According to PET-MAD-S 1.6 (machine-learned potential), epsilon-Fe(0001) surface (7.7 Å thick layer) has a surface energy of 3.15 J/m2. In the lab, Fe (Im-3m) shows a mean surface energy of 2 J/m² (rounded value).
According to DFT (PBE), V substituting for W in WMoGe2Si2 [P4mm] (1 in 4) has a substitution energy of -0.50 eV.
According to DFT (PBE), the (0001) surface of FeCo2 [P-3m1] (18.5 Å film) has a magnetic moment of 1.97 μB/atom.
According to DFT (r2SCAN), orthorhombic TiNbO4(010) surface [Cmmm] (3.4 Å thick layer) has a surface energy of 1.14 J/m2.
According to TPSS, rock salt KF(001) surface (10.8 Å thick layer) has an ionization potential of 5.98 eV. Measurements on KF (Fm-3m) find an ionisation energy of 10.44 eV (photoelectric threshold).
At the r2SCAN+D3(BJ)+SOC level, TiP-type ZrAs shows a density of states within about 0.4 eV of the Fermi level of 0.343 states/eV per atom.
At the PBE+D3(BJ) level, cubic CsCl [Pm-3m] shows a bulk modulus of 17 GPa. Experiment gives it a bulk modulus of 18 GPa (CsCl structure, 298 K, adiabatic).
At the DFT (PBEsol) level, cubic Cd2RbCsBr6 [Fm-3m] (remark: doubtful: the cell and its end members may not have kept one structure) shows an energy of mixing from CsCdBr3 and RbCdBr3 in the Pm-3m structure of 0.134 meV/atom.
According to DFT (PBEsol), monoclinic GaAlIn2Sc2N6 [Cm] has a mean distance from Al to its 4 nearest neighbours of 1.923 Å and a mean distance from Ga to its 4 nearest neighbours of 1.979 Å.
According to DFT (PBEsol), trigonal GaIn2As3(11-20) surface [P3m1] (6.3 Å thick layer) has a mean distance to the nearest neighbour of 2.541 Å, a distance between the film's outermost nuclei of 4.848 Å and a shortest distance between two atoms of 2.437 Å.
According to DFT-LDA, beta-TaNO [P2_1/c] has a computed smallest direct gap of 2.046 eV. In experiments on it, the smallest direct gap is 2.67 eV (powder, optical).
According to DFT (PBE), face-centered cubic Ni(111) surface (16.0 Å thick layer) has a magnetic moment of 0.66 μB/atom.
According to DFT (PBEsol), monoclinic B9GeAl2Sb12 [Cm] (well-separated dopants) has a shortest distance between the two Ge atoms of 6.479 Å.
At the DFT (PBEsol) level, zinc blende CuBr(110) surface (15.8 Å thick layer) (remark: doubtful: the cells may differ in a second way, such as a distortion that only some of them made, so their differences needn't come from the stated change) shows an electron affinity of 4.24 eV.
According to DFT (PBE), tetragonal Mo2Cu2NaKN4 [P-42m] has a volume of 16.0 Å³/atom.
According to DFT (PBE), trigonal AlBN2(11-20) surface [P3m1] (8.6 Å thick layer) has an electron affinity of 2.40 eV.